GeSb2Te4 [I-4m2]; PBE (remark: doubtful: it includes the strain energy of another functional's geometry); formation energy per atom 0.0 eV per atom [measured: GeSb2Te4 (layered tetradymite-like, R-3m): formation enthalpy = -79.14 kJ/mol (298 K, silver-saturated, extrapolated from 455-505 K, EMF of galvanic cells)]
HfMoN2 [C2/m]; r2SCAN; formation energy per atom -1.2 eV per atom
Ge2Sb2Se2Te3 [Cm]; MACE-MPA-0 (machine-learned potential); formation energy per atom -0.1 eV per atom
WV3Se7Te [P3m1]; vdW-DF2 (remark: doubtful: it includes the strain energy of another functional's geometry); formation energy per atom -0.4 eV per atom
LiAlO2 [P3m1]; PBEsol; formation energy per atom -2.5 eV per atom [measured: LiAlO2 (phase not stated): formation enthalpy = -1188.7 kJ/mol (298 K)]
MoPt [P-3m1]; r2SCAN; formation energy per atom 0.1 eV per atom
In2GaAl2P5 [R3m]; r2SCAN (remark: doubtful: it includes the strain energy of another functional's geometry); formation energy per atom -0.5 eV per atom
Ga5Al3As8 [P3m1], P3m1 chemical order, 12% hetero-pairs; r2SCAN (remark: doubtful: it includes the strain energy of another functional's geometry); formation energy per atom -0.5 eV per atom
MnAgP [P-62m]; r2SCAN (remark: not the ground state; doubtful: it includes the strain energy of another functional's geometry); formation energy per atom 0.0 eV per atom
LiInHf2O6 [R3]; SevenNet-0 (machine-learned potential); formation energy per atom -2.8 eV per atom
Ta2Nb2ZrMoN6 [P-6]; SevenNet-0 (machine-learned potential); formation energy per atom -0.9 eV per atom
zinc blende GaN [F-43m]; LDA; formation energy per atom -1.0 eV per atom [measured: GaN (P63mc): formation enthalpy = -130 kJ/mol (a quantity whose measured values have been debated)]
WIrCoNi [Pmmm]; SevenNet-l3i5 (machine-learned potential); formation energy per atom -0.1 eV per atom
Na2Cr2Al2O7 [Cc]; PBE+U; formation energy per atom -2.5 eV per atom
Na6SnWO8 [P2]; optB88-vdW (remark: doubtful: it includes the strain energy of another functional's geometry); formation energy per atom -2.1 eV per atom
Fe2Co4CdSi [R-3m]; PBEsol; formation energy per atom -0.1 eV per atom
Sb3GaP4 [Cm]; vdW-DF-cx (remark: doubtful: it includes the strain energy of another functional's geometry); formation energy per atom 0.0 eV per atom
WMo3Te8 [Pmm2]; rev-vdW-DF2; formation energy per atom -0.2 eV per atom
Dy3NiGaS7 [P6_3]; PBE; formation energy per atom -1.8 eV per atom
Sn2SeS3 [R-3m]; WC; formation energy per atom -0.5 eV per atom
Al4TeSeS2 [P3m1]; rVV10 (remark: doubtful: it includes the strain energy of another functional's geometry); formation energy per atom -0.7 eV per atom
Ti6InAlC2 [P4/mmm]; MACE-MPA-0 (machine-learned potential); formation energy per atom -0.6 eV per atom
SrMgOsO4 [I4mm]; PBE (remark: doubtful: it includes the strain energy of another functional's geometry); formation energy per atom -1.8 eV per atom
Mn3Cu3Sn2 [P4mm]; PBEsol; formation energy per atom 0.1 eV per atom